Benchmark for C10H10Br6N2O2U (P-1)

Volume
- experiment: 16.34 Å³/atom (293 K, diffraction)
- calculated, r2SCAN+rVV10: 15.54 Å³/atom